Within rev-vdW-DF2, YPt3Ge (space group P4mm) is found to have a volume of 19.0 Å³/atom.

Au5Si (space group C2/m) was studied in DFT-PBEsol, where its energy of formation equals 0.01 eV/atom.

Within r²SCAN+SOC, Co3Si (space group Pm-3m, cubic) is found to have a density of states within about 0.2 eV of the Fermi level of 0.805 states/eV per atom, a largest spin moment on one atom of 1.558 μB and a largest orbital moment on one atom, in size of 0.055 μB.

Within DFT (r2SCAN), Sr2Pt4Ga3Al (space group P-4m2, tetragonal) is found to have a lattice constant a of 4.239 Å, a lattice constant c of 10.88 Å, a density of 10.13 g/cm³, a mean distance to the nearest neighbour of 2.692 Å, a shortest distance from Al to its first shell of neighbours of 2.550 Å and a longest distance from Al to its first shell of neighbours of 2.550 Å.

Within MACE-MPA-0 (machine-learned potential), Ag2HgGeO4 (space group Ama2) is found to have a volume of 16.1 Å³/atom.

Within GFN1-xTB (tight binding), Ti7C2N5 (space group C2/m, monoclinic) (at 8 GPa) is found to have a volume of 9.1 Å³/atom.

Within r²SCAN+rVV10, V2Pt2Se5Te3 (space group P3m1, trigonal) is found to have a net moment of 0.21 μB/atom.

Zn7BeSe7Te (space group P3m1, trigonal) was studied in DFT (r2SCAN), where its mean electron mass equals 0.14 m_e.

Within DFT (LDA), NbNi7 (space group Fm-3m) (on the lattice of NbRh7) is found to have a density of states within about 0.2 eV of the Fermi level of 1.391 states/eV per atom, a spin polarisation near the Fermi level of -57.18 % and a largest spin moment on one atom of 0.827 μB.

Within PET-OMat-S (machine-learned potential), ScTaMoIr (space group F-43m) (remark: without LO-TO splitting) is found to have a top optical phonon of 264 cm-1.

Lu2Fe2O3Se2 (space group I4/mmm) (on the lattice of Pr2Fe2O3Se2) was studied in DFT (r2SCAN), where its density of states within about 0.2 eV of the Fermi level equals 0.242 states/eV per atom, its spin polarisation near the Fermi level equals -99.99 % and its largest spin moment on one atom equals 3.300 μB.

Within SevenNet-l3i5 (machine-learned potential), TiV5C4 (space group P4/m, tetragonal) is found to have a shear modulus (Hill average) of 44.33 GPa, a Young's modulus (Hill average) of 124.2 GPa, an elastic constant C11 of 301.7 GPa, an elastic constant C12 of 203.7 GPa, an elastic constant C13 of 124.6 GPa and an elastic constant C33 of 362.1 GPa.

Pt4CoAl5 (space group P4/mmm, tetragonal) (on the lattice of Rh4CoAl5) was studied in hybrid DFT (HSE06), where its net moment equals 0.11 μB/atom.

Within r²SCAN+rVV10, cubic PbHfO3 is found to have a volume of 13.9 Å³/atom. Experiment gives PbHfO3 (Pbam) a volume of 13.97 Å³/atom (diffraction).

Nb3VTe8 (space group P-6m2, hexagonal) was studied in rVV10, where its density of states within about 0.4 eV of the Fermi level equals 0.770 states/eV per atom, its spin polarisation near the Fermi level equals 0.31 %, its shear modulus (Hill average) equals 21.19 GPa, its Young's modulus (Hill average) equals 53.57 GPa, its elastic constant C11 equals 88.39 GPa and its elastic constant C12 equals 26.14 GPa.

Within SCAN, YSi3 (space group I4/mmm, tetragonal) is found to have a density of states within about 0.4 eV of the Fermi level of 0.343 states/eV per atom.

LaPtPb2Si (space group I4mm, tetragonal) (-1.2% uniaxial strain along [110]) was studied in optB88-vdW, where its density of states within about 0.2 eV of the Fermi level equals 0.428 states/eV per atom, its energy relative to the unstrained cell equals 0.663 meV/atom and its uniaxial stress, positive in tension equals -0.673 GPa.

C8H6BrN3O2 (space group P-1, triclinic) (+1.2% biaxial strain in the (001) plane) was studied in rVV10, where its calculated smallest direct gap equals 2.839 eV.

Pt7Pb (space group Fm-3m, cubic) was studied in WC, where its volume equals 16.0 Å³/atom.

Within DFT-PBEsol, Cu4CoSn2S7 (space group C2) (remark: not the ground state) is found to have an energy of formation of -0.36 eV/atom.

Within DFT (r2SCAN), Ba3FeTa2O9 (space group P-3m1, trigonal) is found to have a volume of 13.7 Å³/atom.

C8H8Fe2N8O4S2 (space group P-1, triclinic) (at 0.5 GPa) was studied in rVV10 (remark: doubtful: the cell isn't fully relaxed), where its volume equals 11.8 Å³/atom. In experiments on C8H8Fe2N8O4S2 (P-1) at ambient pressure, the volume is 12.20 Å³/atom (183 K, diffraction).

Hf3TiC2S2 (space group P3m1, trigonal) was studied in SCAN, where its calculated band gap equals 0.00 eV.

LuCu6N8 (space group Fm-3m, cubic) was studied in SevenNet-l3i5 (machine-learned potential), where its longitudinal speed of sound in a polycrystal equals 5.420 km/s, its transverse speed of sound in a polycrystal equals 1.746 km/s and its elastic Debye temperature equals 248.7 K.